Ag2SbPS6 in Cm by PBE+D3(BJ) => volume 21.4 Å³ per atom
cubic MgZnGa4O8 in F-43m, neutral Zn_Ga center, supercell size: 28 atoms by vdW-DF-C09 (remark: doubtful: a missing or small moment may come from starting with too little spin, or none) => net spin moment of the cell 0.000 μB, largest spin moment on one atom 0.000 μB
trigonal ordered PtS0.5Se1.5 in P3m1, I_Se center (site 3 of 3), x_I = 8.33% by PBE+D3(BJ) => lattice constant a 3.745 Å, lattice constant c 9.658 Å, mean distance from the doped site to its 3 nearest neighbours 2.700 Å, change in volume per atom 2.674 %
La2BiO2 in I4/mmm by PBEsol => lattice constant a 4.031 Å, lattice constant c 14.03 Å; vs measured: a = 4.084 Å (powder)